| compound | space group | case | measured | method | remark | result |
|---|---|---|---|---|---|---|
| BaMnF4 | Cmc21, No. 36 | - | a = 4.219, b = 15.098, c = 6.001 Å (245 K, diffraction, on the paper's own axes) | HSE06 hybrid DFT | not the ground state | unit cell dimension a 4.230 angstrom; b 15.30 angstrom; length of lattice vector c 6.019 angstrom |
| LuScV2O8 | I-4 | - | - | PET-OMat-S (machine-learned potential) | - | mean atomic volume 11 Å³ per atom |
| YRuSn2 | - | slab cut parallel to the (001) plane, about 11 Å thick (on the ordered crystal's own axes), with Pb for the outermost Sn | - | TM | - | calculated band-gap energy 0.0 eV |
| In4Al4P3As5 | Cm, No. 8 | Cd replacing In (site 2 of 4), 1 in 8 | - | MS-PBEl | doubtful: it includes the strain energy of another functional's geometry | substitution energy E_sub 0.8 eV |
| HfFeRhAl | F-43m | (110) surface, 10.8 Å film | - | DFT (PBEsol) | - | surface energy 2.4 J m⁻² |
| LaZnPS | R-3m, No. 166 | - | - | HISS | - | effective mass of electrons 0.23 m₀ |
| Fe5Pt3Pd2(101) surface | P4/mmm, No. 123 | 10.6 Å film | - | DFT (PBEsol) | - | surface energy 2.4 J m⁻² |
| Cs3RbGd4Se8 | R-3m, No. 166 | - | - | HSE06 hybrid DFT | - | largest on-site spin moment 6.873 μB |
| Al2InGaTeSeS2 | Pm | - | - | DFT (PBEsol) | - | crystallographic density D_x 3.930 g/cm³; average nearest-neighbor distance 2.407 angstrom; unit cell dimension a 5.769 angstrom; b 3.842 angstrom; length of lattice vector c 9.707 angstrom; interaxial angle β in the conventional cell 90.01 ° |
| SrNi2Si | Pmmn | - | - | PET-OMat-S (machine-learned potential) | - | Voigt–Reuss–Hill shear modulus 23.12 GPa; Hill Young's modulus E_H 62.16 GPa; ν_H 0.344; polycrystalline longitudinal elastic wave velocity v_l 4.325 km/s; polycrystalline transverse sound velocity 2.106 km/s; elastic Debye temperature θ_D 266.0 K |
| RbCrCl3 | C2/c | - | - | MACE-MPA-0 (machine-learned potential) | not the ground state | mean atomic volume 29 Å³ per atom |
| Sc3Ir2Co(10-10) surface | P-3m1, No. 164 | 3.9 Å film | - | HSE06 hybrid DFT | - | calculated band-gap energy 0.0 eV |
| MgAl2O4 | Cmcm, No. 63 | As replacing O (next to 4 Al), 1 in 40 | - | SevenNet-0 (machine-learned potential) | - | substitution energy E_sub 10.4 eV |
| BaAuIn3 | I4mm, No. 107 | neutral In vacancy (4-fold site), 25-atom cell, from the pure elements | - | r2SCAN meta-GGA | - | defect formation enthalpy ΔH_f 1.2 eV |
| BaNb4O6 | Cmmm | C substituting for O (4-fold site), 1 in 18 | - | r2SCAN+D3(BJ) | doubtful: it includes the strain energy of another functional's geometry | substitution energy E_sub 5.1 eV |
| Ti6CN2 | P42/mnm, No. 136 | - | - | r2SCAN meta-GGA | - | unit cell dimension a 4.959 angstrom; length of lattice vector c 9.176 angstrom |
| PtAg7 | Fm-3m, No. 225 | neutral Pt vacancy, 32-atom cell, Pt-rich | - | r2SCAN meta-GGA | - | defect formation enthalpy ΔH_f 1.5 eV |
| SrYPt2P2 | P-3m1 | - | - | DFT-LDA | - | DOS near E_F (about ±0.2 eV) 0.247 states/eV per atom |
| YIn3N4 | Pm-3m | - | - | DFT (PBEsol) | - | DOS near E_F (about ±0.4 eV) 0.211 states/eV per atom |
| RbLiSnBrCl5 | P1, No. 1 | - | - | HSE06 hybrid DFT | - | crystallographic density D_x 2.750 g/cm³; average nearest-neighbor distance 2.572 angstrom; unit cell dimension a 6.555 angstrom; b 6.664 angstrom; length of lattice vector c 7.416 angstrom; average nearest-neighbor distance around Cl (CN = 2) 2.512 angstrom |
| PbO2 | Pnma, No. 62 | - | PbO2 (P42/mnm): volume = 13.88 Å³/atom (diffraction) | r2SCAN meta-GGA | - | mean atomic volume 13 Å³ per atom |
| Ni2AuAgSn4(010) surface | C2/m, No. 12 | 6.1 Å film | - | r2SCAN meta-GGA | - | average nearest-neighbor distance 2.568 angstrom; extent of the slab's atomic coordinates along the surface normal 4.074 angstrom; smallest interatomic separation 2.505 angstrom |
| Mg2CuGaSe4 | I-42m, No. 121 | As replacing Se, 1 in 20 | - | MACE-MPA-0+D3(BJ) (machine-learned potential) | - | substitution energy E_sub 1.6 eV |
| V2GaC MAX phase | - | Fe replacing Ga, 1 in 8 | - | r2SCAN meta-GGA | - | DOS near E_F (about ±0.4 eV) 0.534 states/eV per atom; spin polarization near the Fermi level 1.39 %; net spin magnetisation per cell 2.269 μB; largest on-site spin moment 3.049 μB |